Computed values

Compound & Space group & System & experiment & Theory & Calculated energy band gap [eV] \\
\hline
manganese disulfide (MnS$_2$) & P6$_3$mc & biaxially strained by -2.4% in the (0001) plane & unstrained MnS2 (Pa-3): band gap = 2.0 eV (approximate value quoted from Zhou et al.) & r2SCAN+rVV10 & 0.16 \\